First-principles data

DFT (r2SCAN) gives a dilute Hf solute in ZnTi4N3 (P63/mmc) a hafnium heat of solution of -0.87 eV, a solution energy of Hf at the solubility limit of 0.28 eV and a Hf impurity relaxation volume Ω_rel of 2.7 Å3. hybrid DFT (HSE06) gives Bi4CrSi5O18 (Pm) a volume per atom of 14.3 Å3/atom. RPBE gives Ir3S8(02-21) surface (R-3) a DFT-RPBE adsorption energy E_ads of O of 0.76 eV. r2SCAN+rVV10 predicts that SrRuSi2 (P2_1/m) has an incompressibility of 109 GPa. hybrid DFT (HSE06) gives thortveitite-type Sc2Ge2O7 (C2/m) a calculated minimum direct band gap of 6.32 eV and a calculated band gap including spin-orbit coupling of 6.29 eV. hybrid DFT (HSE06) gives ZnGaON (Pmc2_1) a calculated energy band gap of 2.67 eV. r2SCAN+rVV10 gives Ga4GeSb2Se (I-42m) a volumetric mass density of 5.39 g/cm3, a signed distance to the hull of all other phases (positive above) of 27 meV per atom and a cohesive energy of the solid of 3.31 eV per atom. r2SCAN+rVV10 gives the (211) surface of Ag2CuSnS4 (I-42m) an E_surf of 0.63 J/m². DFT (r2SCAN) predicts that half-Heusler TiPdSn (F-43m) has a volume per atom of 19.6 Å3/atom. DFT (r2SCAN) predicts that Zr7N8 (P-1) has an incompressibility of 234 GPa. hybrid DFT (HSE06) predicts that Mg3CdSe4 (P-43m) has a calculated minimum direct band gap of 2.98 eV, a calculated band gap including spin-orbit coupling of 2.85 eV, a volumetric mass density of 3.86 g/cm3 and a signed distance to the hull of all other phases (positive above) of 5 meV per atom. r2SCAN+rVV10 predicts that 1T-tantalum diselenide (P-3m1) has an area-normalized exfoliation energy of 23.52 meV Å⁻². HSE06+D3 predicts that PbSb2Te4 (R-3m) has a volume per atom of 31.1 Å3/atom. DFT (r2SCAN) predicts that NaZr4Te8 (R-3m) has a volume per atom of 33.6 Å3/atom. r2SCAN+rVV10 gives ScSe2S (Cmcm) a ΔE_f of -1.24 eV per atom. hybrid DFT (HSE06) gives Zn2HfO4 (C2/m) a calculated minimum direct band gap of 4.55 eV, a volumetric mass density of 6.86 g/cm3 and a signed distance to the hull of all other phases (positive above) of 56 meV per atom. r2SCAN+rVV10 gives CuHg2InS4 (I-4) a volumetric mass density of 6.34 g/cm3, a signed distance to the hull of all other phases (positive above) of 14 meV per atom and a cohesive energy of the solid of 3.00 eV per atom. r2SCAN+rVV10 gives La4N3 (R-3m) a volume per atom of 21.8 Å3/atom. DFT (r2SCAN) predicts that Sr8CeZr7O24(201) surface (P-1) has an E_surf of 1.23 J/m². r2SCAN+rVV10 predicts that C6O3N6 (P2_1/c) has a volume per atom of 12.3 Å3/atom. In experiments on C6O3N6 (P21/c), the volume is 13.90 Å³/atom (293 K, diffraction). r2SCAN+rVV10 predicts that BaAg2Te2 (Pnma) (remark: another defect is cheaper) has a minimum anti-site pair energy of 2.10 eV. an optimally tuned hybrid (PBE-based, with a spin-orbit correction) gives YBO3 (yttrium borate) (Cmcm) a calculated direct–fundamental bandgap difference (optimally tuned hybrid functional) of 0.04 eV. DFT (r2SCAN) predicts that LiNi3Ga4 (Im-3m) has a volumetric mass density of 7.90 g/cm3, a signed distance to the hull of all other phases (positive above) of 91 meV per atom, a cohesive energy of the solid of 3.68 eV per atom and a N(E_F) of 0.32 per eV per atom. DFT (r2SCAN) gives Ni3Cu4Zn (P4/mmm) a volumetric mass density of 9.20 g/cm3, a signed distance to the hull of all other phases (positive above) of 48 meV per atom, a cohesive energy of the solid of 3.89 eV per atom and a N(E_F) of 0.62 per eV per atom.